First-principles data

## Ir2FeIn (Fm-3m)
PBEsol results
volume: 14.9 Å3/atom

## Li2InBS4 (Fmm2)
SCAN+rVV10 results
calculated energy gap: 2.09 eV

## barium tin oxide (BaSnO3) (R-3)
HSE06 results
calculated energy gap: 4.47 eV
experimental value: BaSnO3 (perovskite, Pm-3m): band gap = 3.1 eV

## antimony(III) telluride (Sb2Te3) (P-3m1), under uniaxial strain of +1% in the [1-100] direction
rev-vdW-DF2 results
volume: 33.6 Å3/atom
experimental value: unstrained Sb2Te3 (R-3m): volume = 31.24 Å³/atom (diffraction)

## Hf4TaSe8Te2 (P3m1)
HSE06 results
remark: doubtful: it includes the strain energy of another functional's geometry
formation energy from the elements: -1.27 eV/atom

## CdCa (Pnma)
r2SCAN results
cell parameter a: 7.692 Å
b-axis lattice constant: 4.892 Å
c: 6.343 Å
density: 4.244 g/cm3
average nearest-neighbor distance ⟨dNN⟩: 3.131 Å
closest interatomic contact involving cadmium: 3.014 Å

## C12H16NiO2S8 (P-1)
r²SCAN+D3(BJ) results
remark: doubtful
electron effective mass m*: 2.52 m_e

## BiCu2Ca2Sb (P-4m2)
r2SCAN results
DOS near EF (about ±0.4 eV): 0.051 states/eV per atom
G_VRH: 34.82 GPa
modulus of elasticity (Hill average): 86.80 GPa
second-order elastic constant C11: 101.7 GPa
second-order elastic constant C12: 40.74 GPa
second-order elastic constant C13: 28.70 GPa

## InBiOS2 (P4/nmm)
MACE-MPA-0+D3(BJ) (machine-learned potential) results
formation energy from the elements: -0.94 eV/atom

## 1T-titanium(IV) sulfide (P-3m1)
r²SCAN+D3(BJ) results
volume: 19.0 Å3/atom
experimental value: volume = 18.96 Å³/atom (diffraction)

## LaRbCs2F6 (Fm-3m)
HSE06 results
calculated lowest direct bandgap: 7.630 eV

## tin(IV) sulfide (SnS2) (Fd-3m), at a pressure of 2 GPa
PBEsol results
directional harmonic mean hole mass ⟨1/mh*⟩⁻¹: 0.731 m_e

## RaVF6 (R-3m)
LMBJ results
remark: doubtful
electron effective mass m*: 7.25 m_e

## Cd3Hg2Se4Te (Imm2)
PBEsol results
wavenumber of the lowest-lying optical phonon at the Brillouin zone centre (negative if imaginary): 21.63 cm^-1

## CdAsP (C2)
LDA results
remark: doubtful
directional harmonic mean hole mass ⟨1/mh*⟩⁻¹: 0.202 m_e

## AgCo6Ni (P4/mmm)
MACE-MPA-0 (machine-learned potential) results
compression modulus: 177 GPa